First-principles data

Ga2ZrSe4 (P63/mmc, No. 194), (10-16) surface plane | DFT-r2SCAN | γ_surf: 0.6 J/m2
K3AsO3 (P213, No. 198) | r2SCAN+rVV10 | shear modulus of elasticity: 7 GPa | Young's modulus E: 20 GPa
Ti3CuAu2 (P4/nmm) | DFT-r2SCAN | ρ: 10.41 g/cc | E_coh: 4.48 eV/atom | DOS(EF): 0.49 per eV per atom
1T-VSe2 | DFT-r2SCAN (remark: the magnetic order is undecided) | maximum local magnetic moment: 1.25 Bohr magnetons | volume magnetization μ0M: 0.19 T | magnitude of the spin polarisation of the Fermi-level density of states: 82 % | E(lowest non-FM order) − E(FM): 2 meV per magnetic atom
AgCdF3 (Pnma, No. 62), ion: F, by: vacancy, directions: 3 | a learned potential (on structures that it relaxed and DFT didn't) | ML-potential V_F diffusion barrier E_mig for transport in all three directions: 0.38 eV
Ba2CdAs2 (Ibam, No. 72) | DFT-r2SCAN | K0: 41 GPa
2H-NbSe2 (P63/mmc) | r2SCAN+rVV10 | cell volume per atom: 23 Å^3/atom; vs measured: volume = 21.44 Å³/atom (diffraction)
MgP2 (P41212, No. 92) | DFT-r2SCAN | K0: 58 GPa
Li2Nd2Ge3 (Cmcm, No. 63) | DFT-r2SCAN | K0: 67 GPa
Hf3NbGaGe7 (Imm2, No. 44) | DFT-r2SCAN | cell volume per atom: 17 Å^3/atom
Ag2AuSb (Cmcm) | DFT-r2SCAN | ρ: 10.72 g/cc | decomposition energy ΔEd (compound minus competing phases): 92 meV/atom | E_coh: 2.89 eV/atom | DOS(EF): 0.14 per eV per atom
HfNF (P21/m) | r2SCAN+rVV10 | ρ: 9.49 g/cc | E_coh: 7.03 eV/atom
La4Ni3Pt (Pmm2, No. 25) | DFT-r2SCAN | K0: 63 GPa
BeSiP2 (I-42d, No. 122), (211) surface plane | DFT-r2SCAN | γ_surf: 1.3 J/m2
Y3Pt8Al19 (P63/mmc), (0001) surface | the study of adsorption in HSE06+D4 (starting from r2SCAN's structures) | E_ads of CO (HSE06+D4): -1.05 eV
Co15IrPt56 (Cm) | DFT-r2SCAN | formation enthalpy: -0.1 eV/atom